Compound & Space group & System & Functional & Remark & Result & observed \\
\hline
SnVS3Se & P3m1 & - & LAK & doubtful: it includes the strain energy of another functional's geometry & energy of formation -0.61 eV per atom & - \\
InCrO$_{2}$ & R$\bar{3}$m, No. 166 & ε$_{biax}$ = +1.5% in the (11$\bar{2}$0) plane & PBEsol+SOC & - & net moment 0.73 μB per atom & - \\
In3Al3As2Sb4 & P3m1 & - & r2SCAN & - & density 4.899 g/cm³; mean distance to the nearest neighbour 2.644 Å; lattice constant a 4.389 Å; lattice constant c 21.58 Å; mean distance from the As site to its 4 nearest neighbours 2.625 Å & - \\
Ba2SrSO6 & Fm-3m & - & HSE06 & doubtful & hole mass (harmonic mean over directions) 2.118 m_e & - \\
Ru$_{2}$PtAl$_{3}$ & P4/mmm, No. 123 & - & WC & - & volume 13.6 Å³ per atom & - \\
ZrPdAg & P4/nmm & - & MACE-MPA-0 (machine-learned potential) & - & elastic constant C44 50.94 GPa; Poisson's ratio (Hill average) 0.334 & - \\
ordered Mg$_{0.25}$Cd$_{0.75}$Se$_{0.75}$Te$_{0.25}$ & P3m1, No. 156 & - & r2SCAN & without LO-TO splitting & top optical phonon 286 cm⁻¹ & - \\
Co$_{2}$PdSn$_{4}$ & R$\bar{3}$m, No. 166 & ε$_{biax}$ = +1.5% in the (0001) plane & r²SCAN+SOC & - & density of states within about 0.2 eV of the Fermi level 0.617 states/eV per atom; energy relative to the unstrained cell 4.855 meV/atom; mean in-plane stress, positive in tension 2.727 GPa & - \\
BaSc$_{2}$Ag$_{3}$ & P4/mmm, No. 123 & - & PET-OMat-S (machine-learned potential) & without LO-TO splitting & top optical phonon 187 cm⁻¹ & - \\
rock-salt ZrN & Fm-3m & - & r2SCAN & - & resistivity at 300 K 14.4 μΩ cm & resistivity 13.6 μΩ cm (rock-salt, bulk, approximate) \\
HfMoGe & Pnma, No. 62 & - & SevenNet-l3i5 (machine-learned potential) & without LO-TO splitting & top optical phonon 272 cm⁻¹ & - \\
Y2ZrN3 & I4/mmm & - & HISS & - & lowest optical phonon at the zone centre (negative if imaginary) 173.7 cm⁻¹ & - \\
MgLaYAl & F$\bar{4}$3m, No. 216 & - & LDA & - & energy of formation -0.27 eV per atom & - \\
HfSnS$_{2}$Se$_{2}$ & P$\bar{3}$m1, No. 164 & ε$_{biax}$ = -1.5% in the (0001) plane & rev-vdW-DF2 & without LO-TO splitting & top optical phonon 342 cm⁻¹ & - \\
ordered Mg$_{0.75}$Zn$_{0.25}$O & Pmmm, No. 47 & uniaxial strain ε = -2% along [010] & r2SCAN & - & volume 9.3 Å³ per atom & - \\
MgPb$_{3}$SnS$_{5}$ & R3m, No. 160 & - & B3LYP & - & calculated band gap 1.27 eV & - \\
Hf4RhZn & P4/mmm & - & HSE06 & - & elastic constant C33 165.6 GPa; elastic constant C44 81.86 GPa; Poisson's ratio (Hill average) 0.289; longitudinal speed of sound in a polycrystal 4.130 km/s; transverse speed of sound in a polycrystal 2.251 km/s; elastic Debye temperature 278.4 K & - \\
Ba2SrCaO4 & P2/m & - & r2SCAN & - & mean distance from the O site to its 6 nearest neighbours 2.636 Å & - \\
L12 Fe3Ga & Pm-3m & - & r²SCAN+SOC & - & density of states within about 0.2 eV of the Fermi level 0.402 states/eV per atom; largest spin moment on one atom 2.552 μB; largest orbital moment on one atom, in size 0.048 μB & Fe3Ga (Fm-3m): ordered moment 1.7 μB (for Fe) \\
Y$_{3}$NbO$_{7}$ & Cmcm, No. 63 & - & PBEsol & without LO-TO splitting & top optical phonon 894 cm⁻¹ & - \\
tiemannite (mercury(II) selenide) & - & ε$_{biax}$ = -3% in the (111) plane & PBEsol & - & energy relative to the unstrained cell 13.59 meV/atom; mean in-plane stress, positive in tension -2.465 GPa & - \\
FeMn3B2 & Fmm2 & +2% biaxial strain in the (001) plane, other dimensions held & PBEsol & without LO-TO splitting & top optical phonon 592 cm⁻¹ & - \\
2H-carborundum & P6$_{3}$mc, No. 186 & +1.5% shear, axes [1$\bar{1}$00] and [11$\bar{2}$0] & DD-r²SCANH & - & calculated band gap 3.47 eV & unstrained SiC (2H, P63mc): band gap 3.3 eV (indirect) \\
Ga5BP6 & Pmm2 & - & HLE17 & - & hole mass (harmonic mean over directions) 0.271 m_e & - \\